crystal  symmetry  system  functional  remark  result  experiment
SnSi3O8  Immm  -  DFT (PBE)  -  volume 9.2 Å³ per atom  -
TiVO4  Cmmm  under biaxial strain of +2% in the (001) plane  DFT (PBE)  -  lattice constant a 6.648 Å; lattice constant b 6.709 Å; lattice constant c 2.875 Å; density 4.217 g/cm³; mean distance to the nearest neighbour 1.935 Å; shortest distance from O to its first shell of neighbours 1.925 Å  -
cadmoselite (CdSe)  -  under biaxial strain of +1.2% in the (0001) plane  PET-OMAD-S (machine-learned potential)  -  volume 28.5 Å³ per atom  unstrained CdSe (P63mc): volume = 28.05 Å³/atom (diffraction)
Ga5AlAs6  R3  -  GFN1-xTB (tight binding)  -  elastic constant C44 23.07 GPa; Poisson's ratio (Hill average) 0.271; Vickers hardness (empirical estimate) 4.432 GPa; longitudinal speed of sound in a polycrystal 4.395 km/s; transverse speed of sound in a polycrystal 2.464 km/s; elastic Debye temperature 284.6 K  -
defect chalcopyrite HgGa2Se4  I-4  -  DFT (PBE)  -  lowest optical phonon at the zone centre (negative if imaginary) 47.37 cm⁻¹  -
B4Al2Sb2PN3  Pm  -  DFT (PBEsol)  -  density 4.235 g/cm³; mean distance to the nearest neighbour 1.771 Å; lattice constant a 6.494 Å; lattice constant b 2.865 Å; lattice constant c 8.805 Å; β of the conventional cell 98.01 °  -
TiWAl6  P4/mmm  -  DFT (PBE)  -  energy of formation -0.28 eV per atom  -
In  I4/mmm  at 2 GPa  DFT (PBE)  -  volume 26.2 Å³ per atom  In (I4/mmm) at ambient pressure: volume = 26.02 Å³/atom (diffraction)
LiCu2CoF7  C2/c  -  PBE+U  -  energy of formation -2.16 eV per atom  -
Ga2InPAs2  I-4m2  -  HSE06@PBE  -  theoretical smallest direct gap 1.123 eV  -
AlB2-type HfB2  -  under biaxial strain of +2.4% in the (0001) plane  MACE-MPA-0 (machine-learned potential)  -  energy relative to the unstrained cell 19.41 meV/atom; mean in-plane stress, positive in tension 12.89 GPa  -
SnCO4  C2  -  HSE06@PBE  -  theoretical smallest direct gap 4.064 eV  -
Fe2CoNi  P4/mmm  at 2.5 GPa  DFT (PBEsol)  -  volume 10.9 Å³ per atom  -
CdPbS2  P-4m2  in the CdHgS2 lattice  MACE-MPA-0 (machine-learned potential)  without LO-TO splitting  top optical phonon 283 cm⁻¹  -
Li2NiHfS4  P2/m  -  rSCAN  doubtful: the gap is so narrow that the bands may be inverted  mean electron mass 0.40 electron masses  -
InAlN2  P3m1  on the lattice of GaAlN2  DFT (PBEsol)  -  static permittivity 8.9  -
Li2BiSbO6  R3  under biaxial strain of -1.6% in the (0001) plane  DFT (PBEsol)  -  strain normal to the (0001) plane 0.632 %  -
HfMo2ReS8  P3m1  under uniaxial strain of -4.5% in the [0001] direction, other dimensions fixed  PBE+D3(BJ)  -  theoretical band gap 0.00 eV  -
PbAl2SnO6  P4/mmm  -  PBEsol+U  -  theoretical band gap 0.00 eV  -
LiAlPI  P63mc  -  DFT (PBEsol)  -  volume 25.5 Å³ per atom  -
SrBeTiPb2  P4/nmm  under biaxial strain of -1.5% in the (001) plane  DFT (PBE)  -  volume 24.5 Å³ per atom  -
InGa6Sb7  R3m  +2% uniaxial strain parallel to [11-20]  WC  -  theoretical band gap 0.00 eV  -
Si5GeP8  Pm  -  DFT (PBE)  -  density of states within about 0.4 eV of the Fermi level 0.134 states/eV per atom  -
ilmenite CdTiO3  -  -  DFT (r2SCAN)  -  static permittivity 20.6  static permittivity = 27 (powder, in the basal plane, infrared reflectance)
Ti2AlC MAX phase  P6_3/mmc  external pressure of 3 GPa  LDA (VWN)  -  density of states within about 0.2 eV of the Fermi level 0.350 states/eV per atom  -
WNb2CN2  C2  -  DFT (PBEsol)  -  mean distance from the W site to its 6 nearest neighbours 2.204 Å  -
Sn4S5Te3  Cm  -  PBE+D3(BJ)  -  volume 25.9 Å³ per atom  -
Y2Ti2O3S3  P-4m2  -  DFT (PBE)  -  net moment 0.10 μB per atom  -
MgBe2As2  P-3m1  -  CHGNet 0.3.0 (machine-learned potential)  -  elastic constant C44 4.61 GPa; Poisson's ratio (Hill average) 0.430; longitudinal speed of sound in a polycrystal 5.103 km/s; transverse speed of sound in a polycrystal 1.791 km/s; elastic Debye temperature 239.5 K  -
AgAl  P-6m2  under biaxial strain of +2% in the (0001) plane  PBE+SOC  -  theoretical band gap 0.00 eV  -
SnZrSe2Te2  -  sheet  DFT (PBEsol)  doubtful  density of states within about 0.2 eV of the Fermi level 0.214 states/eV per atom  -
NaSnClBr2  P4/mmm  -  DFT (LDA)  -  theoretical band gap 0.41 eV  -